Simulation summary

Task: estimate the MACE-MPA-0 (machine-learned potential) result for tetragonal LiTaPt₂ [P4/mmm, no. 123].
Answer: elastic constant C44 78.31 GPa, Poisson's ratio (Hill average) 0.280, longitudinal speed of sound in a polycrystal 3.584 km/s, transverse speed of sound in a polycrystal 1.982 km/s and elastic Debye temperature 266.4 K

Q: What does r2SCAN give for Tc3Si2Te6 [P-31c] (remark: doubtful: a missing or small moment may come from starting with too little spin, or none)?
A: The density of states within about 0.4 eV of the Fermi level is 0.574 states/eV per atom.

Q: What does PBEsol give for B1 indium phosphide (+0.8% uniaxial strain parallel to [110])?
A: The calculated band gap is 0.00 eV.
Measurements on unstrained InP (zincblende, F-43m) find a band gap of 1.34 eV (300 K).

Task: estimate the PBEsol result for trigonal Au₂GeSe₃ [P31m, no. 157].
Answer: formation energy 0.05 eV/atom

Q: What does RPA@r²SCAN give for tetragonal VNi₃Se₄ [P4̄2m, no. 111]?
A: The energy relative to the P-43m order is 93.56 meV/atom.

Task: estimate the PET-OMAD-S (machine-learned potential) result for Ca3PSb [Pmmn].
Answer: shear modulus (Hill average) 31.49 GPa, Young's modulus (Hill average) 76.09 GPa, Poisson's ratio (Hill average) 0.208, longitudinal speed of sound in a polycrystal 5.126 km/s, transverse speed of sound in a polycrystal 3.112 km/s and elastic Debye temperature 337.6 K

Task: estimate the optB88-vdW result for monoclinic Ni₃S [C2/m, no. 12] (pressure: 5 GPa).
Answer: density of states within about 0.2 eV of the Fermi level 0.924 states/eV per atom

Q: What does MACE-MPA-0 (machine-learned potential) give for cubic Cr₆SnPb [Pm3̄, no. 200]?
A: The volume is 14.3 Å³/atom.

Task: estimate the r2SCAN result for rhombohedral La₄RhAu₂In [R3̄m, no. 166] (pressure: 3 GPa).
Answer: change in volume -3.931 %

Task: estimate the r2SCAN result for monoclinic ZnAuAg₃ [Cm, no. 8] (Cm-ordered, unlike-pair fraction 56%).
Answer: density 11.65 g/cm³, mean distance to the nearest neighbour 2.752 Å and lattice constant b 12.49 Å

Task: estimate the MEAM (force field) result for Cr4Fe [I4/m].
Answer: volume 11.9 Å³/atom

Task: estimate the HSE06+D3 result for triclinic AgAlP₂SeS₅ [P1, no. 1].
Answer: calculated smallest direct gap 3.159 eV and hole mass (harmonic mean over directions) 0.920 m_e

Q: What does r²SCAN+SOC give for Sb [Im-3m] (at 2 GPa)?
A: The calculated band gap is 0.00 eV.
Measurements on Sb (amorphous) at ambient pressure find a band gap of 0.1 eV.

Task: estimate the PBEsol result for orthorhombic chromium disilicide [Fddd, no. 70] (remark: without LO-TO splitting).
Answer: highest zone-center phonon frequency 506 cm-1
Experimentally, CrSi2 (P6222) has a highest zone-centre phonon of 456 cm⁻¹ (the highest Raman-active mode, at 295 K, by Raman spectroscopy, on a single crystal).

Task: estimate the HSE06 result for Bi2Te3 [P21/m].
Answer: onset of strong absorption (10 per μm) 1.559 eV, reflectance at 589 nm 56.32 %, refractive index at 589 nm 6.009, extinction coefficient at 589 nm 2.429, refractive index at 193 nm 1.058 and extinction coefficient at 193 nm 1.186
Measurements on Bi2Te3 (R-3m) find a refractive index of 9 (at 15000 nm).

Q: What does SevenNet-0 (machine-learned potential) give for Nb3Si4C7 [R3m]?
A: The shear modulus (Hill average) is 70.20 GPa, the Young's modulus (Hill average) is 188.9 GPa, the elastic constant C11 is 316.0 GPa, the elastic constant C12 is 140.2 GPa, the elastic constant C13 is 141.5 GPa and the elastic constant C33 is 363.6 GPa.

Q: What does PBEsol give for orthorhombic Mg₂HgZnSeTe₃ [Pmm2, no. 25]?
A: The mean electron effective mass is 0.10 m_e.

Q: What does HISS+SOC give for orthorhombic MoPtGa [Cmmm, no. 65] (uniaxially strained by +2% along [100], zero transverse strain)?
A: The density of states within about 0.2 eV of the Fermi level is 0.416 states/eV per atom.

Q: What does LDA give for rhombohedral Sn₆Si₃C [R3m, no. 160] (remark: doubtful: it includes the strain energy of another functional's geometry)?
A: The formation energy is 0.43 eV/atom.

Task: estimate the r2SCAN result for orthorhombic TaFeN₄ [P2₁2₁2, no. 18] (remark: doubtful).
Answer: formation energy -0.06 eV/atom

Q: What does CHGNet 0.3.0 (machine-learned potential) give for cubic Mn₄FeRu₃Ni₄Ga₄ [P4̄3m, no. 215] (-0.75% uniaxial strain parallel to [111])?
A: The volume is 12.7 Å³/atom.

Q: What does PBEsol give for Cd5HgSSe5 [P3m1]?
A: The calculated smallest direct gap is 0.212 eV.

Q: What does RS-DDH give for monoclinic MgHg₂STe₂ [Cm, no. 8] (pressure: 1 GPa)?
A: The calculated smallest direct gap is 0.827 eV.

Q: What does PBEsol+DMFT give for orthorhombic SrCu₂O₃ [Cmmm, no. 65] (under +1.2% shear between [001] and [010])?
A: The largest lasting moment of a d shell in the paramagnet is 0.796 μB and the largest instantaneous moment of a d shell is 0.921 μB.